crystal, symmetry, case, experiment, theory, remark, result
WReS4, "P-6m2, #187", -, -, rev-vdW-DF2, -, DOS within ~0.2 eV of EF 0.547 states/eV per atom; electron spin polarization in an energy window around EF 15.14 %; maximum local spin moment 0.395 μB
monoclinic Na3YCl6, P21/c, -, "volume 25.23 Å³/atom (293 K, diffraction)", PBEsol, -, V/N 25 A^3/atom
TiO2, "Fd-3m, #227", -, "TiO2 (anatase, I41/amd): smallest direct gap 3.5 eV", PBE, -, computed Eg^dir 3.153 eV
Mg4Bi2Se, "P4/mmm, #123", -, -, PBEsol, -, DOS within ~0.2 eV of EF 0.381 states/eV per atom
Ag3Zn3Sn2, Pm, +1% biaxial strain in the (010) plane, -, r2SCAN, -, V/N 19 A^3/atom
CdPbSSe, "Cm, #8", -, -, PET-OMat-S (machine-learned potential), -, G_VRH 6.00 GPa; Young's modulus (Voigt–Reuss–Hill average) 16.55 GPa; isotropic Poisson ratio (VRH) 0.378; aggregate compressional wave velocity VP 2.284 km/s; transverse elastic wave velocity in the polycrystal 1.011 km/s; Debye temperature from elastic constants 108.8 K
ordered Hf0.5Ti0.5Cl4, "P2, #3", "ε_[001] = -1.5%, uniaxial", -, PBE+D3(BJ), -, softest optical mode frequency at q = 0 (negative if unstable) 45.57 cm-1; average high-frequency dielectric constant 3.566
Ta3Mg, "Pm-3n, #223", -, -, PBEsol, -, softest optical mode frequency at q = 0 (negative if unstable) 27.60 cm-1
Fe7W, "Im-3m, #229", -, -, PW91, -, net spin moment 1.7 μB per atom
GeSiS4, I-4, +1.5% uniaxial strain along [001], -, PET-OMat-S (machine-learned potential), -, softest optical mode frequency at q = 0 (negative if unstable) 96.03 cm-1
TiW2NbSi4, "Pmm2, #25", "ε_[100] = +0.8%, uniaxial", -, PBE, -, V/N 15 A^3/atom
ZrNbMoN3, "P2_1/m, #11", "uniaxial ε_[001] = +2%, ε⊥ = 0", -, PBE, -, DOS within ~0.4 eV of EF 0.226 states/eV per atom
K2AgGaCl6, "Fm-3m, #225", -0.5% (111) biaxial strain, -, PBEsol, -, E(ε) − E(0) 0.315 meV per atom; average in-plane stress (tensile positive) -0.206 GPa
ordered Ga0.5Al1.5O3, "Cm, #8", -, -, PET-MAD-S 1.6 (machine-learned potential), -, V/N 10 A^3/atom
MoS2, -, "2D form, strained -2.4% along both in-plane axes", -, PBEsol, -, "E(ε) − E(0) 19.43 meV per atom; average in-plane stress σ2D (+ tensile, − compressive) -4.612 N/m"
PbHgSSe, "Pmm2, #25", pressure: 6 GPa, -, PBEsol, -, cell parameter a 4.028 Å; length of lattice vector b 5.550 Å; unit-cell edge length c 4.029 Å; ρ 9.566 g/cm3; mean NN distance 2.775 Å; shortest center-to-vertex distance in the Pb coordination polyhedron 2.775 Å
tetragonal SrSnO3, -, -, -, PBE+D3, doubtful: it includes the strain energy of another functional's geometry, total energy with respect to the Pm-3m structure -47.08 meV per atom
zinc-blende ZnSe, -, -, band gap 2.8 eV (cubic), GW (G0W0 from PBE), -, computed band gap Eg 2.3 eV
Fe2Pt3, R-3m, -1.5% biaxial strain in the (0001) plane, -, EAM (force field), -, E(ε) − E(0) 6.876 meV per atom; average in-plane stress (tensile positive) -5.445 GPa
Au2O3, "Fdd2, #43", -, formation enthalpy -13 kJ/mol (by differential scanning calorimetry), PBE, doubtful, enthalpy of formation -0.1 eV atom⁻¹
VSi2, "I4/mmm, #139", -, -, LDA, -, DOS within ~0.2 eV of EF 0.399 states/eV per atom; average Fermi velocity 5.035 10⁵ m/s
ordered In0.5Ga0.5Sb, "Pmn2_1, #31", -, "In0.5Ga0.5Sb (alloy, F-43m): hole mass 0.23 m_e (polycrystal, 2.8e+18 carriers per cm³, 300 K, p-type, infrared reflectivity)", LAK, -, hole effective mass mh* harmonically averaged over directions 0.055 m0
V9Ag3O16, "P-4m2, #115", -, -, PBE+U, -, maximum local spin moment 1.960 μB
In3GaO6, R3, -2% biaxial strain in the (0001) plane, -, PBEsol, doubtful, E(ε) − E(0) 10.88 meV per atom